Simulation summary

| Formula | Space group | Functional | Formation energy from the elements [eV atom⁻¹] | experiment |
|---|---|---|---|---|
| AlSb3O6 | Cmc2_1 | r2SCANh | -1.71 | - |
| NaSn4Se5 | I4/m | r2SCAN+rVV10 | -0.60 | - |
| Na3LaO3 | R-3 | HSE06 hybrid DFT | -2.02 | - |
| ordered Hf0.5Zr0.5 | P-6m2 | r2SCAN meta-GGA | -0.01 | - |
| CaCuSF | P4/nmm | HSE06 hybrid DFT | -2.22 | - |
| orthorhombic silicon diarsenide | - | r2SCAN+D4 | -0.11 | formation enthalpy = -11.1 kJ/mol (298 K, direct synthesis drop calorimetry) |
| CaMnTe2 | P-4m2 | r2SCAN meta-GGA | -1.08 | - |
| barium zinc niobium oxide (Ba3ZnNb2O9) | P-3m1 | r2SCANh | -3.03 | - |